{"compound": "PdNi3Si4", "space_group": "Pm", "system": "-0.75% biaxial strain in the (001) plane", "method": "GFN1-xTB (tight binding)", "remark": "doubtful: it relaxed to a cell whose proportions differ from the given one's by over 8%", "E(ε) − E(0) [meV atom⁻¹]": 0.758, "half-trace of the in-plane stress tensor (compression negative) [GPa]": -0.882}
{"compound": "cubic Sr2SbPO6", "space_group": "Fm-3m", "method": "PBE0@PBE", "calculated direct band gap [eV]": 5.057}
{"compound": "antifluorite Li2O", "system": "pressure: 4.5 GPa", "method": "DFT (PBE)", "conduction-band effective mass [m₀]": 0.52}
{"compound": "tetragonal SnCuO2", "space_group": "P4mm", "method": "optB88-vdW", "cell volume per atom [Å³ per atom]": 15}
{"compound": "Bh-ordered CoPt", "system": "pressure: 2 GPa", "method": "DFT-LDA", "mean density of states in a window of roughly ±0.2 eV centred on E_F [states/eV per atom]": 1.012, "mean magnitude of the group velocity on the Fermi surface [10⁵ m/s]": 3.606, "spin polarization near the Fermi level [%]": -62.80, "largest local magnetic moment (spin contribution) [Bohr magnetons]": 1.853, "measured": "CoPt (P4/mmm): ordered moment = 1.7 μB (for Co, on a powder)"}
{"compound": "cubic Ba2CrMnO6", "space_group": "Fm-3m", "method": "r2SCAN meta-GGA", "magnetic moment per atom [μB per atom]": 0.1}
{"compound": "orthorhombic TiNiGe", "space_group": "Pnma", "system": "pressure: 6 GPa", "method": "DFT-LDA", "cell volume per atom [Å³ per atom]": 13}
{"compound": "GeSi3", "space_group": "Pmn21", "method": "DFT (PBE)", "remark": "without LO-TO splitting", "maximum zone-center phonon frequency (no LO-TO splitting) [cm⁻¹]": 489, "measured": "Si0.75Ge0.25 (diamond-type random alloy, Fd-3m): highest zone-centre phonon = 502 cm⁻¹ (film, 300 K, Raman scattering)"}
{"compound": "rhombohedral SnSi3", "space_group": "R3m", "system": "+1.5% (0001) biaxial strain", "method": "DFT (PBEsol)", "unit cell dimension a [Å]": 4.095, "c-axis lattice parameter [Å]": 19.73, "crystal density [g cm⁻³]": 3.528, "mean nearest-neighbor separation [Å]": 2.424, "minimum first-shell distance around Si [Å]": 2.344, "d_max from Si to its first coordination shell [Å]": 2.600}
{"compound": "rhombohedral Cd5SeTe4", "space_group": "R3m", "system": "-3.6% (0001) biaxial strain", "method": "PET-OMat-S (machine-learned potential)", "E(ε) − E(0) [meV atom⁻¹]": 19.86, "half-trace of the in-plane stress tensor (compression negative) [GPa]": -2.566}
{"compound": "LaBi3O8", "space_group": "Cm", "system": "+1.5% biaxial strain in the (100) plane", "method": "HSE06@PBE", "calculated direct band gap [eV]": 2.217}
{"compound": "CuAu-ordered Ga2PAs", "system": "+1% strain along [001], no Poisson relaxation", "method": "HSE06@PBE", "calculated direct band gap [eV]": 1.839, "measured": "GaP0.5As0.5 (alloy, F-43m): smallest direct gap = 2.04 eV (polycrystal, 1e+17 carriers per cm³, 300 K, electroreflectance)"}
{"compound": "rhombohedral LiAlSn2O6", "space_group": "R3", "system": "+2.4% (0001) biaxial strain", "method": "DFT (PBEsol)", "E(ε) − E(0) [meV atom⁻¹]": 12.26, "half-trace of the in-plane stress tensor (compression negative) [GPa]": 7.855}
{"compound": "trigonal In3GaTe2Se2", "space_group": "P3m1", "system": "-1% (0001) biaxial strain", "method": "PET-OMAD-S+D3(BJ) (machine-learned potential)", "cell volume per atom [Å³ per atom]": 29}
{"compound": "tetragonal Sr2MnSnO6", "space_group": "P4/mmm", "method": "DFT (PBE)", "remark": "not the ground state; doubtful", "mean density of states in a window of roughly ±0.2 eV centred on E_F [states/eV per atom]": 0.082, "spin polarization near the Fermi level [%]": 57.46}
{"compound": "Ge2SSe", "system": "2D form, strained +1% along both in-plane axes", "method": "DFT (PBE)", "remark": "doubtful: it relaxed to a cell whose proportions differ from the given one's by over 8%; without LO-TO splitting", "maximum zone-center phonon frequency (no LO-TO splitting) [cm⁻¹]": 301}